Computed values

PET-MAD-S 1.6 (machine-learned potential) gives Hf3CN2 (Fmmm) a volume of 11.9 Å³/atom.
LDA gives the (11-20) GeSi2 surface (P3m1, No. 156) (H-passivated thin film, t = 5.9 Å) an electron affinity of 3.49 eV.
PBE gives the (101) yttrium oxide chloride surface (P4/nmm, No. 129) (6.6 Å thick film) a calculated band gap of 4.47 eV.
HSE06@PBE predicts that Cd3S2Se (P3m1, No. 156) has a calculated band gap of 1.45 eV.
PBE+D3(BJ) predicts that Br_Se (site 4 of 4) in ordered W0.75Mo0.25Se2 (Pmm2, No. 25) (with 12.5% bromine) has a calculated widest gap near the Fermi level of 0.330 eV and a calculated gap between filled and empty levels of 0.000 eV.
PBE predicts that Ru2NbTi (P4/mmm, No. 123) (remark: without LO-TO splitting) has a top optical phonon of 289 cm-1.
PBE predicts that Mg substituting for Sc in La3ScGe3 (P-6m2) (1 in 4) has a density of states within about 0.4 eV of the Fermi level of 0.602 states/eV per atom.
EAM (force field) predicts that CuAl (R-3m, No. 166) has a volume of 13.4 Å³/atom. In experiments on CuAl (C2/m), the volume is 14.03 Å³/atom (diffraction).
r²SCAN gives a neutral H interstitial in Al2Ni (P-3m1) (27-atom cell, Ni-rich) (remark: doubtful: it includes the strain energy of another functional's geometry) a defect formation energy of 0.35 eV.
r²SCAN predicts that the (010) Cd4BeSe2Te3 surface (Cm, No. 8) (6.5 Å thick film) has a calculated band gap of 2.04 eV.
revPBE gives the (11-20) ordered Cd0.5Zn0.5 surface (P-6m2, No. 187) (8.7 Å thick film) a surface energy of 0.57 J/m2.
r2SCAN+D3(BJ) gives Td-tantalum iridium tetratelluride an energy of formation of -0.42 eV/atom.
PBE predicts that Sn3Mn6YSiGe2 (P-6m2, No. 187) has an energy of formation of -0.24 eV/atom.
PBE+D3(BJ) gives neutral Va_O (site 2 of 2) in Au4CaSrO8 (I-4, No. 82) (28 atoms per supercell, pure elements as reference) (remark: doubtful: it includes the strain energy of another functional's geometry) a defect formation energy of 1.88 eV.
LDA gives ZrTiHfSe4Te2 (Cm, No. 8) (remark: doubtful: it includes the strain energy of another functional's geometry) an energy of formation of -1.09 eV/atom.
PBE predicts that the (11-20) surface of Ga2AlAs3 (P3m1) (6.1 Å film) has an electron affinity of 4.79 eV.
revPBE predicts that a two-dimensional structure of alpha-germanium(II) sulfide (3 monolayers) has an ionization energy of 4.81 eV. In the lab, GeS (orthorhombic (GeS-type, Pnma)) shows an ionisation energy of 5.7 eV (photoemission).
rev-vdW-DF2 predicts that a two-dimensional structure of monoclinic germanium monophosphide (1-layer-thick film) has a hole mass (harmonic mean over directions) of 0.505 m_e.
PBEsol gives neutral Va_Na in CaNa2OF2 (P4/mmm, No. 123) (24 atoms per supercell) a calculated widest gap near the Fermi level of 2.868 eV and a calculated gap between filled and empty levels of 0.000 eV.
PBE0@PBE gives the (11-20) lithium borocarbide surface (P63/mmc, No. 194) (5.5 Å thick film) an ionization energy of 4.78 eV.
PBE predicts that cubic perovskite caesium cadmium fluoride has a lattice constant a of 4.561 Å, a density of 5.290 g/cm³, a mean distance to the nearest neighbour of 2.470 Å and a mean distance from Cs to its 12 nearest neighbours of 3.225 Å. In the lab, CsCdF3 (Pm-3m) shows a = 4.47 Å and a density of 5.639 g/cm³ (perovskite (cubic), 298 K, X-ray).
PET-MAD-S 1.6 (machine-learned potential) gives the (11-20) surface of Cd2SSe (R3m) (8.6 Å film) a surface energy of 0.39 J/m2.
PBEsol predicts that the (110) InPd surface (Pm-3m, No. 221) (11.5 Å thick film) has a calculated band gap of 0.00 eV. Measurements on bulk InPd (B2, Pm-3m) find a band gap of 0 eV (a metal, no gap).
PBEsol gives neutral Va_Ge in alpha-germanium monotelluride (R3m, No. 160) (32-site supercell, μ_Te at the Te-rich limit) a defect formation energy of 0.53 eV.